PBEsol run on ordered W₀.₅Mo₀.₅Ru₃ (P6̄m2) finished: electronic density of states near the Fermi level (within about 0.4 eV) = 0.977 states/eV per atom
HSE06@PBE run on CsCl-type CsAu finished: calculated energy band gap = 1.24 eV [experimental value: optical gap 2.5 eV (strong excitonic absorption threshold, weaker absorption at lower energies, optical absorption)]
rSCAN run on rock-salt LiH finished: calculated energy band gap = 3.52 eV
HSE06@PBE run on HfWN2O2 (Pc) finished: calculated energy band gap = 1.98 eV
vdW-DF run on Ga2PSb (R3m), (11-20) surface, 6.2 Å film (remark: doubtful: it includes the strain energy of another functional's geometry) finished: surface energy σ = 0.51 J/m2
MACE-MPA-0 (machine-learned potential) run on RuIr₆ (C2/m), (100)-oriented surface, film 4.2 angstroms in thickness finished: surface energy σ = 3.04 J/m2
PW91 run on O3-NaCoO₂, (112̄0)-oriented surface, film 8.8 angstroms in thickness finished: EA = 3.36 eV
PBEsol run on Ge₅Si₇ (Cm) finished: unit cell dimension a = 12.98 Å, length of lattice vector b = 3.923 Å, unit cell dimension c = 11.06 Å
PET-OMat-S (machine-learned potential) run on Si₂GeN₄ (P2₁/m), C(N) center (site 4 of 4), on 1 of 16 sublattice sites finished: ΔE_sub = 3.42 eV
PBEsol run on Al₄Sb₃Bi (Pmm2) finished: density ρ = 4.726 g/cm^3, average nearest-neighbor distance ⟨dNN⟩ = 2.680 Å, unit cell dimension a = 4.397 Å, length of lattice vector b = 8.795 Å, unit cell dimension c = 6.198 Å, mean Al–neighbor distance (4 nearest neighbors) = 2.690 Å
r2SCAN run on BaSb2O6 (P-31m), (11-20) surface, 8.1 Å film finished: EA = 4.44 eV
SCAN run on L10 AgAu (P4/mmm) finished: electronic density of states near the Fermi level (within about 0.4 eV) = 0.251 states/eV per atom, enthalpy of mixing ΔH_mix with respect to pure Fm3̄m gold and Fm3̄m silver = -92.27 meV atom⁻¹
r2SCAN run on baddeleyite (ZrO₂), (001)-oriented surface, film 7.8 angstroms in thickness finished: ionization potential (IP) = 7.43 eV
PBE0@PBE run on ordered Ge₀.₅Si₀.₅O₂ (P4̄2₁m), (100)-oriented surface, film 4.3 angstroms in thickness finished: ionization potential (IP) = 10.42 eV
MACE-MPA-0+D3(BJ) (machine-learned potential) run on ZrSnS₄ (P2/m), sheet, 1 layer thick finished: cleavage energy = 0.45 J/m2
PBE0@PBE run on cubic CdF₂, (111)-oriented surface, film 12.7 angstroms in thickness finished: EA = 4.55 eV [experimental value: CdF2 (fluorite, Fm-3m): electron affinity 4 eV (single crystal, photoemission yield)]
PBE+D3 run on GaSb (remark: doubtful) finished: arithmetic mean of the Voigt and Reuss shear moduli = 23.71 GPa, Hill-averaged Young's modulus = 61.45 GPa, elastic stiffness coefficient c11 = 73.80 GPa, elastic stiffness coefficient c12 = 38.32 GPa, elastic stiffness coefficient c44 = 28.79 GPa, Poisson's ratio (Voigt–Reuss–Hill average) = 0.296 [experimental value: shear modulus 34.2 GPa (isotropic average of measured elastic constants), Young's modulus 88 GPa (zincblende, isotropic polycrystal average), C11 88.4 GPa (at 298 K, from ultrasonic wave velocities), C12 40.23 GPa (single crystal, 300 K), C44 43.16 GPa (single crystal, 298 K), Poisson's ratio 0.3 (sphalerite)]
PBEsol run on TiNiGe (Pnma) finished: mean atomic volume = 13.5 Å3/atom
PBE run on Ga3AlAs4 (Pm) finished: unit cell dimension a = 6.685 Å, length of lattice vector b = 4.066 Å, unit cell dimension c = 7.028 Å
PBE run on RuCuAl (Fmmm), Ru(Al)× center, 24-atom supercell finished: electronic density of states near the Fermi level (within about 0.4 eV) = 0.789 states/eV per atom
rSCAN run on CsCl-type LaHg (remark: doubtful) finished: electronic density of states near the Fermi level (within about 0.4 eV) = 1.073 states/eV per atom
PBEsol run on Si₂P₂S (Cmc2₁) (remark: without LO-TO splitting) finished: maximum zone-center phonon frequency (no LO-TO splitting) = 512 cm⁻¹
PET-MAD-S 1.6 (machine-learned potential) run on ZrTaC₂ (R3̄m), V(C)× center, 28-atom supercell, referenced to the pure elements finished: formation energy E_f = 1.22 eV
PBE+D3(BJ) run on VSe₂ (P3̄m1), Cl(Se) center, on 1 of 18 sublattice sites finished: ΔE_sub = -0.96 eV